AM05 run on Ga5N4As [I-4m2] finished: D(E) averaged from about 0.2 eV below to about 0.2 eV above EF = 0.088 states/eV per atom
DFT (PBEsol) run on Sc2AgSnN4 [P-6m2] finished: D(E) averaged from about 0.2 eV below to about 0.2 eV above EF = 0.288 states/eV per atom
revPBE run on B2 PtMn [Pm-3m] (remark: not the ground state) finished: D(E) averaged from about 0.2 eV below to about 0.2 eV above EF = 0.529 states/eV per atom, mean Fermi velocity ⟨vF⟩ = 6.358 10⁵ m/s, near-EF spin polarization = -38.84 %, largest atomic spin magnetic moment = 4.041 μB; vs expt.: PtMn (P4/mmm): ordered moment 4.3 μB (for Mn, neutron diffraction)
DFT (PBEsol) run on Zr3Mo2N5 [R-3m], at 6 GPa finished: D(E) averaged from about 0.2 eV below to about 0.2 eV above EF = 0.477 states/eV per atom
DFT (PBE) run on HfTaC2 [R-3m], -1% biaxial strain in the (0001) plane finished: D(E) averaged from about 0.2 eV below to about 0.2 eV above EF = 0.223 states/eV per atom, strain energy = 4.497 meV per atom, avg. in-plane stress (+ = tension) = -6.101 GPa
DFT (PBEsol) run on Cu2AuIn2 [P3m1] finished: D(E) averaged from about 0.2 eV below to about 0.2 eV above EF = 0.255 states/eV per atom
DFT (PBEsol) run on MnFePd3Pt3 [Amm2] finished: D(E) averaged from about 0.2 eV below to about 0.2 eV above EF = 0.749 states/eV per atom, near-EF spin polarization = -0.45 %, largest atomic spin magnetic moment = 3.757 μB
DFT (PBEsol) run on MnFe2CoB2 [Cm] finished: D(E) averaged from about 0.2 eV below to about 0.2 eV above EF = 0.716 states/eV per atom, near-EF spin polarization = 2.68 %, largest atomic spin magnetic moment = 1.764 μB
DFT-LDA run on PbHgSeTe [R3m], at 1.5 GPa finished: D(E) averaged from about 0.2 eV below to about 0.2 eV above EF = 0.295 states/eV per atom, mean Fermi velocity ⟨vF⟩ = 6.670 10⁵ m/s
revTPSS run on Fe3Sn [Pm-3m], on the lattice of Fe3Ga finished: D(E) averaged from about 0.2 eV below to about 0.2 eV above EF = 0.599 states/eV per atom, mean Fermi velocity ⟨vF⟩ = 2.700 10⁵ m/s, near-EF spin polarization = -66.15 %, largest atomic spin magnetic moment = 2.101 μB; vs expt.: unstrained Fe3Sn (P63/mmc): ordered moment 2.27 μB (single crystal, for Fe, 2 K, SQUID saturation magnetisation per Fe)
DFT (PBE) run on MnCu3 [Cmmm], -0.75% uniaxial strain along [010] (remark: not the ground state) finished: D(E) averaged from about 0.2 eV below to about 0.2 eV above EF = 0.456 states/eV per atom, mean Fermi velocity ⟨vF⟩ = 4.504 10⁵ m/s, near-EF spin polarization = -36.24 %, largest atomic spin magnetic moment = 3.372 μB
DFT (PBEsol) run on SnWO5 [Amm2], on the lattice of VWO5 finished: D(E) averaged from about 0.2 eV below to about 0.2 eV above EF = 0.085 states/eV per atom
vdW-DF-C09 run on AlInSe2Te [R3m] finished: D(E) averaged from about 0.2 eV below to about 0.2 eV above EF = 0.258 states/eV per atom
PW91 run on TiRh [P4/mmm], +1.2% biaxial strain in the (001) plane finished: D(E) averaged from about 0.2 eV below to about 0.2 eV above EF = 1.300 states/eV per atom, mean Fermi velocity ⟨vF⟩ = 3.436 10⁵ m/s, avg. in-plane stress (+ = tension) = 1.455 GPa
DFT (PBE) run on FeCo2NiB4 [Pm], -3% biaxial strain in the (100) plane finished: D(E) averaged from about 0.2 eV below to about 0.2 eV above EF = 0.283 states/eV per atom, near-EF spin polarization = -23.48 %, largest atomic spin magnetic moment = 0.309 μB, avg. in-plane stress (+ = tension) = -15.42 GPa
DFT (PBE) run on ScFeGe [P-62m] finished: D(E) averaged from about 0.2 eV below to about 0.2 eV above EF = 1.015 states/eV per atom, near-EF spin polarization = -50.02 %, largest atomic spin magnetic moment = 1.948 μB; vs expt.: ordered moment 0.53 μB (for Fe, at 4 K, by neutron diffraction, on a single crystal)
MS2 run on HfZr2MoN4 [Pmm2] finished: D(E) averaged from about 0.2 eV below to about 0.2 eV above EF = 0.343 states/eV per atom
r2SCAN meta-GGA run on TiNiSi4 [Amm2], at 2.5 GPa (remark: doubtful: the average over energy may be far from the value at the Fermi level itself, and can even change the other way) finished: D(E) averaged from about 0.2 eV below to about 0.2 eV above EF = 0.511 states/eV per atom
WC run on Ta2HfW2C5 [C2/m] finished: D(E) averaged from about 0.2 eV below to about 0.2 eV above EF = 0.327 states/eV per atom
rSCAN run on WSnS4 [Cmmm] finished: D(E) averaged from about 0.2 eV below to about 0.2 eV above EF = 0.387 states/eV per atom
LAK run on TiNbGe2 [Cmmm] finished: D(E) averaged from about 0.2 eV below to about 0.2 eV above EF = 0.481 states/eV per atom, mean Fermi velocity ⟨vF⟩ = 4.472 10⁵ m/s
DFT-LDA run on NiFe3N [Pm-3m] finished: D(E) averaged from about 0.2 eV below to about 0.2 eV above EF = 1.391 states/eV per atom, near-EF spin polarization = -40.94 %, largest atomic spin magnetic moment = 1.765 μB
r2SCAN meta-GGA run on NbVTi2Si4 [Pmmm] finished: D(E) averaged from about 0.2 eV below to about 0.2 eV above EF = 0.521 states/eV per atom
r2SCAN meta-GGA run on SnSi2 [Imma] (remark: doubtful) finished: D(E) averaged from about 0.2 eV below to about 0.2 eV above EF = 0.063 states/eV per atom
DFT (PBE) run on L12 Pt3Ga finished: D(E) averaged from about 0.2 eV below to about 0.2 eV above EF = 0.685 states/eV per atom
DFT (PBE) run on HfNb2VC4 [R3m], +0.5% biaxial strain in the (0001) plane finished: D(E) averaged from about 0.2 eV below to about 0.2 eV above EF = 0.425 states/eV per atom, strain energy = 0.961 meV per atom, avg. in-plane stress (+ = tension) = 2.778 GPa
DFT-LDA run on GeIn2STe3, sheet finished: D(E) averaged from about 0.2 eV below to about 0.2 eV above EF = 0.287 states/eV per atom
WC run on rocksalt zirconium nitride finished: D(E) averaged from about 0.2 eV below to about 0.2 eV above EF = 0.327 states/eV per atom, mean Fermi velocity ⟨vF⟩ = 10.30 10⁵ m/s
DFT (PBEsol) run on PrAu2Al2 [P4/nmm] (remark: doubtful) finished: D(E) averaged from about 0.2 eV below to about 0.2 eV above EF = 2.079 states/eV per atom, near-EF spin polarization = 73.90 %
r2SCAN meta-GGA run on tantalum phosphide [P-6m2], -1.2% biaxial strain in the (0001) plane finished: D(E) averaged from about 0.2 eV below to about 0.2 eV above EF = 0.130 states/eV per atom, strain energy = 4.837 meV per atom, avg. in-plane stress (+ = tension) = -4.034 GPa
DFT (PBEsol) run on PtNi3AuZn3 [P-4m2] (remark: doubtful: the average over energy may be far from the value at the Fermi level itself, and can even change the other way) finished: D(E) averaged from about 0.2 eV below to about 0.2 eV above EF = 0.668 states/eV per atom
DFT (PBEsol) run on Hf3Ru3BiAs2 [P3], +1.5% biaxial strain in the (0001) plane finished: D(E) averaged from about 0.2 eV below to about 0.2 eV above EF = 0.554 states/eV per atom, strain energy = 6.498 meV per atom, avg. in-plane stress (+ = tension) = 3.755 GPa